Computed values

PBE+D3 run on wurtzite AlN finished: top Γ-point phonon frequency ν_max with the long-range dipole-dipole (LO-TO) correction = 903 cm-1; vs experiment: zone-centre LO phonon 912 cm⁻¹ (hexagonal, single crystal, E1, infrared spectroscopy)
HSE run on monazite SmPO4 finished: high-frequency dielectric constant = 3.17
BEEF-vdW run on CeSi (space group Pnma) finished: volume per atom = 24 Å³ per atom; vs experiment: volume 24.42 Å³/atom (diffraction)
r²SCANh run on tetragonal KBH4 (space group P42/nmc) finished: heat of formation = -0.5 eV per atom; vs experiment: KBH4 (Fm-3m): formation enthalpy -227.4 kJ/mol (298 K)
HSE run on M'-YTaO4 (space group P2/c), r2SCAN-optimized structure finished: theoretical smallest direct band-gap energy E_g,dir = 6.12 eV; vs experiment: YTaO4 (C2/c): band gap 5.0 eV (transmittance)
optB88-vdW run on marcasite FeTe2 finished: volume per atom = 22 Å³ per atom; vs experiment: volume 21.44 Å³/atom (diffraction)
LAK run on O'3-NaNiO2 (space group C2/m) finished: site-resolved spin magnetic moment of Ni = 0.88 μB; vs experiment: ordered moment 1 μB (monoclinic Jahn-Teller distorted layered structure, powder, for Ni, neutron diffraction)
LDA run on cubic NbFeSb (space group F-43m) finished: volume per atom = 17 Å³ per atom
BEEF-vdW run on chalcopyrite MnGeAs2 finished: length of lattice vector a = 5.886 angstrom, lattice constant c = 11.279 angstrom
PBE+D3 run on triclinic Ag2Mo2O7 (space group P-1) finished: length of lattice vector a = 6.081 angstrom, lattice parameter b = 7.631 angstrom, lattice constant c = 7.646 angstrom, unit-cell parameter α = 111.71 °, β = 91.91 °, γ = 113.35 °; vs experiment: a = 6.091, b = 7.459, c = 7.667 Å (single crystal, 150 K, single-crystal XRD, on the paper's own axes)
PBE0 run on LuNiSi3 (space group Cmmm) finished: volume per atom = 16 Å³ per atom
RPBE run on SbSeI (space group Pnma) (remark: it relaxed far from the starting structure) finished: length of lattice vector a = 11.689 angstrom, lattice parameter b = 4.296 angstrom, lattice constant c = 12.221 angstrom; vs experiment: a = 8.698, b = 4.127, c = 10.412 Å (diffraction, on the paper's own axes)